Computed values

rhombohedral cadmium aluminum oxide (space group R-3) was studied in r2SCAN, where its formation energy equals -2.72 eV/atom. In experiments on CdAl2O4 (Fd-3m), the formation enthalpy is -1917 kJ/mol, or -2.838 eV/atom (298 K, Kubaschewski's thermochemical tables).
Within HSE06, Ba3Ga3NbSi2O14 (space group P321) is found to have a calculated least direct gap of 5.36 eV, a calculated band gap with spin-orbit coupling of 5.25 eV, a density of 5.02 g/cm³ and an energy above competing phases of -12 meV/atom.
Within r2SCANh, rhombohedral La$_3$BiO$_6$ (space group R-3) is found to have a calculated band gap of 3.76 eV.
Within r2SCAN, orthorhombic Pd$_6$BiSb (space group Pmma) is found to have a calculated band gap of 0.00 eV.
Within r2SCAN+rVV10, C-type lutetium sesquioxide is found to have a density of 9.60 g/cm³, an energy above competing phases of -596 meV/atom and a cohesive energy of 7.46 eV/atom. As measured, it has a density of 9.4 g/cm³ (powder).
orthorhombic iron(III) molybdate was studied in r2SCAN, where its calculated band gap equals 2.16 eV.
monoclinic Bi$_5$Ir$_2$O$_{12}$ (space group C2/m) was studied in r2SCAN, where its density equals 9.79 g/cm³, its cohesive energy equals 4.27 eV/atom and its states at Fermi level equals 0.23 per eV per atom.
orthorhombic PdGeS(010) (space group Pca2$_1$) was studied in r2SCAN, where its surface energy equals 0.63 J/m2.
trigonal Li$_2$BaSe$_2$ (space group P-3m1) was studied in r2SCAN, where its density equals 3.97 g/cm³ and its energy above competing phases equals 40 meV/atom.
Within an optimally tuned hybrid (PBE-based, with a spin-orbit correction), tetragonal CuZn$_2$AlS$_4$ (space group I-42m) is found to have a calculated excess of the least direct gap over the band gap, by the optimally tuned hybrid of 0.00 eV.
triclinic Mg$_2$Mn$_3$O$_7$ (space group P-1) was studied in r2SCAN, where its bulk modulus equals 141 GPa.
orthorhombic SrAl$_2$SiO$_3$N$_2$ (space group P2$_1$2$_1$2$_1$) was studied in r2SCAN, where its formation energy equals -2.38 eV/atom.
Within r2SCAN, PbDy4Te3 (space group Cmmm) (remark: 4f moments left out) is found to have a magnetic moment of 0.00 μB/atom.
Within r2SCAN, hexagonal Cr$_4$ZnGaC$_2$ (space group P-6m2) is found to have a volume of 11.9 Å³/atom.
Within r2SCAN, tetragonal Lu$_2$RhAl$_4$Si$_2$ (space group I4/mmm) is found to have a volume of 17.9 Å³/atom.
Within r2SCAN, a neutral N vacancy in ZrTaN (space group P4/nmm) (N-rich) is found to have a formation energy of 3.67 eV.
Within r2SCAN+rVV10, orthorhombic BiCdS$_2$Cl (space group Pnma) is found to have a density of 5.92 g/cm³, an energy above competing phases of -31 meV/atom and a cohesive energy of 3.11 eV/atom.
trigonal MgV$_2$Ru$_3$ (space group P-3m1) was studied in r2SCAN, where its shear modulus equals 117 GPa and its Young's modulus equals 301 GPa.
fergusonite samarium orthoniobate was studied in r2SCAN+rVV10 (remark: 4f levels left out), where its calculated band gap equals 4.12 eV. Measurements on it find a band gap of 4.95 eV (monoclinic fergusonite, powder, UV-vis diffuse reflectance).
monoclinic Cu$_{16}$Fe$_8$GeSi$_7$Se$_{32}$ (space group C2) was studied in r2SCAN, where its density equals 5.23 g/cm³, its energy above competing phases equals 20 meV/atom and its cohesive energy equals 3.76 eV/atom.
hexagonal TmMgIn(11-21) (space group P-62m) was studied in r2SCAN, where its adsorption energy of whole H2 in r2SCAN equals -0.26 eV.
Within PBEsol, rhombohedral Ca$_2$Pd$_3$Al (space group R-3m) is found to have a mean surface energy of the equilibrium shape of 1.194 J/m², a share of the equilibrium shape on its main form of face of 22 %, a flatness of the equilibrium shape of 1.01, an elongation of the equilibrium shape of 1, a sphericity of the equilibrium shape of 0.97 and a formation energy of a 5 nm particle of -0.634 eV per atom.
Within r2SCAN, tetragonal Fe$_2$Co(101) (space group I4/mmm) is found to have a surface energy of 2.87 J/m2.
cubic Ni$_3$RhSi$_8$(221) (space group Pm-3m) (non-spin-polarized) was studied in r2SCAN, where its surface energy equals 1.33 J/m2.